Simulation summary

Within DFT (PBEsol), ordered Sn0.5Ge0.5Pb2 (Cm) (at 2 gigapascals) is found to have a volume of 35 Å³/atom.
Within MS1, Co3Si (Pm-3m) (spins alternating (111) planes) is found to have a magnetic moment of 0.0 μB/atom.
RuCo2NiAl2 (P3m1) (at 2.5 GPa) was studied in DFT (PBEsol), where its volume equals 12 Å³/atom.
Hg2ZnSb2 (P3m1) ((0001) plane strained biaxially by -1%) was studied in hybrid DFT (HSE06), where its density of states within about 0.2 eV of the Fermi level equals 0.332 states/eV per atom.
Within hybrid DFT (HSE06), La3IrCuNiAl3 (P-62m) is found to have a density of states within about 0.4 eV of the Fermi level of 0.547 states/eV per atom.
In the lab, C9H6FeO8 (P-1) at ambient pressure shows a volume of 11.81 Å³/atom (100 K, diffraction). Within rVV10, C9H6FeO8 (P-1) (at 0.5 gigapascals) is found to have a volume of 11 Å³/atom.
Within PET-OMAD-S (machine-learned potential), CaCuAs (P-6m2) (remark: without LO-TO splitting) is found to have a highest zone-center phonon of 239 cm-1.
Within DFT (PBEsol), PdNiCu3 (C2/c) is found to have a lowest optical phonon at the zone centre (negative if imaginary) of 74.41 cm⁻¹.
HfNbCGe (P-3m1) ((11-20) plane strained biaxially by +2.4%) was studied in LAK, where its theoretical band gap equals 0.0 eV.
Within DFT (r2SCAN), SrCaSnGeSe4 (P1) (remark: doubtful) is found to have a hole mass (harmonic mean over directions) of 0.549 m_e.
C4H4TlI3N2 (P-1) (at 4 gigapascals) was studied in N12 (remark: doubtful), where its electron effective mass equals 0.87 m_e.
Within HSE06+D3, C10H10O2S2 (C2/c) ((010) plane strained biaxially by -0.75%) (remark: doubtful) is found to have a hole mass (harmonic mean over directions) of 3.881 m_e.
SnTeS4 (P2/m) (sheared by +3% between the [100] and [010] axes) was studied in GLLB-SC, where its electron effective mass equals 0.50 m_e.
NiRu7 (P-6m2) ((10-10) plane strained biaxially by -1.5%) was studied in DFT (r2SCAN), where its volume equals 13 Å³/atom.
MnFe8Ni3 (Pmmm) (at 7.5 gigapascals) was studied in HSE03, where its density of states within about 0.4 eV of the Fermi level equals 0.310 states/eV per atom, its spin polarisation near the Fermi level equals -21.12 % and its largest spin moment on one atom equals 3.856 μB.
Sc4Y3Te (Cmmm) was studied in DFT (r2SCAN), where its formation energy equals 0.1 eV/atom.